DFT results

Within DFT (PBEsol), NaSbW2O8 (I-4, No. 82) is found to have a frequency of the lowest Γ-point optical mode (negative values denote imaginary frequencies) of -76.87 1/cm, an average electronic part of the relative permittivity of 5.548, a zero-frequency electronic refractive index (directional average) of 2.356 and a ne − no of -0.122. SnCoCl5F (P1, No. 1) was studied in DFT (r2SCAN), where its bulk modulus K equals 34 GPa. Within PET-OMat-S (machine-learned potential), Ni5Ag intermetallic (P4/mmm, No. 123) is found to have an isotropic shear modulus μ (Hill approximation) of 68.05 GPa, a Young's modulus (Voigt–Reuss–Hill average) of 180.5 GPa, a stiffness matrix element C11 of 282.5 GPa, a stiffness matrix element C12 of 95.59 GPa, a stiffness matrix element C13 of 148.0 GPa and a stiffness matrix element C33 of 208.9 GPa. Lu2Si2O7 (P21/c, No. 14) was studied in DFT-LDA (remark: doubtful: it includes the strain energy of another functional's geometry), where its heat of formation equals -3.6 eV atom⁻¹. Within r2SCAN+D3(BJ)-ATM, Zn5S4Te (R3m) is found to have a heat of formation of -0.9 eV atom⁻¹. the hafnium tin sulfide HfSnS4 (I-4, No. 82) was studied in mBEEF, where its hole eff. mass (directional harmonic avg.) equals 1.624 m_e. Within hybrid DFT (HSE06), Ti2Ru intermetallic (P4/mmm, No. 123) is found to have a theoretical Eg of 0.0 eV. Within SOGGA, BaAu2Ga2 intermetallic (I4/mmm, No. 139) is found to have a D(E) averaged from about 0.2 eV below to about 0.2 eV above EF of 0.564 states/eV per atom. the aluminum antimonide AlSb (P42/mnm, No. 136) (uniaxial [110] strain of -0.5%) was studied in DFT (PBEsol) (remark: without LO-TO splitting), where its highest optical phonon frequency at Γ equals 329 1/cm. Experiment gives unstrained AlSb (F-43m) a highest zone-centre phonon of 319 cm⁻¹ (infrared reststrahlen reflectivity). Within PET-OMat-S (machine-learned potential), La4NiIr3 (Pm) is found to have a polycrystalline transverse sound velocity of 1.357 km/s and an elastic Debye temperature θD of 146.4 K. Within hybrid DFT (HSE06), Zn3SiGe2P6 (C2, No. 5) is found to have a theoretical Eg of 1.2 eV. Within DFT (r2SCAN), Ru2NiAl3 intermetallic (P-3m1, No. 164) ((0001) in-plane biaxial strain of +1.5%) is found to have a frequency of the lowest Γ-point optical mode (negative values denote imaginary frequencies) of 186.1 1/cm. Within PET-OMAD-S (machine-learned potential), the yttrium aluminum carbide Y3AlC (Pm-3m, No. 221) is found to have a heat of formation of -0.5 eV atom⁻¹. BeAg2SnSe4 (I-42m) was studied in PET-OMat-S (machine-learned potential), where its heat of formation equals -0.4 eV atom⁻¹. Within MACE-MPA-0 (machine-learned potential), the sodium cadmium chloride Na2CdCl4 (Cmmm, No. 65) is found to have a heat of formation of -1.6 eV atom⁻¹. Within DFT (r2SCAN), LiVCoAl intermetallic (F-43m, No. 216) ((001) in-plane biaxial strain of +2.4%) is found to have a frequency of the lowest Γ-point optical mode (negative values denote imaginary frequencies) of 217.9 1/cm. CuHg2AlTe4 (I-4) was studied in hybrid DFT (HSE06), where its theoretical minimum direct band gap equals 0.962 eV and its hole eff. mass (directional harmonic avg.) equals 0.170 m_e. the titanium zirconium nitride Ti4ZrN4 (I4/m, No. 87) was studied in DFT (PBEsol) (remark: without LO-TO splitting), where its highest optical phonon frequency at Γ equals 583 1/cm. Sr2Sb2O2S3 (C2/m, No. 12) was studied in DFT (PBEsol) (remark: doubtful), where its average electronic part of the relative permittivity equals 9.162 and its zero-frequency electronic refractive index (directional average) equals 3.027. the lanthanum yttrium silver telluride LaY3Ag4Te8 (P1, No. 1) was studied in DFT (r2SCAN), where its heat of formation equals -1.1 eV atom⁻¹. Within r2SCAN+rVV10, Ti2MoNi intermetallic (P4/mmm, No. 123) is found to have a heat of formation of -0.3 eV atom⁻¹. the barium strontium nickel silicide BaSrNi2Si2 (Imma, No. 74) was studied in hybrid DFT (HSE06), where its volume equals 25 A^3/atom. AlGaNSb (Pmn21, No. 31) was studied in MACE-MPA-0 (machine-learned potential) (remark: doubtful: it relaxed to a cell whose proportions differ from the given one's by over 8%), where its bulk modulus K equals 40 GPa. Within hybrid DFT (HSE06), NiCuAs2 (P-3m1) is found to have a heat of formation of -0.2 eV atom⁻¹. Within DFT (r2SCAN), B2 TiCo (Pm-3m) is found to have a net spin moment of 0.4 μB/atom. Within WC, TiCsO6I (P312, No. 149) ((0001) in-plane biaxial strain of -2%) is found to have a theoretical Eg of 2.2 eV. Within r2SCAN+D3(BJ)-ATM, MgGa2SnN4 (I-42m) is found to have an εs of 10. Within hybrid DFT (HSE06), Al3BP4 (Pmm2) is found to have a D_calc of 2.480 g/cm3, an average nearest-neighbor distance of 2.182 Å, an a of 3.664 Å, a b-axis length of 7.431 Å, a unit cell dimension c of 5.303 Å and an average of the 4 shortest interatomic distances from the Al site of 2.351 Å. SnCd2GeBr8 (P-1, No. 2) was studied in rVV10, where its bulk modulus K equals 21 GPa. Within DFT (r2SCAN), Co2Al2Si (P-3m1) is found to have a heat of formation of -0.5 eV atom⁻¹. Within PET-OMat-S (machine-learned potential), the calcium lanthanum selenide CaLa2Se3 (P-3m1, No. 164) is found to have a heat of formation of -2.0 eV atom⁻¹. RbTlPb2Cl6 (R3) (on the lattice of KTlPb2Cl6) was studied in hybrid DFT (HSE06) (remark: without LO-TO splitting), where its highest optical phonon frequency at Γ equals 239 1/cm.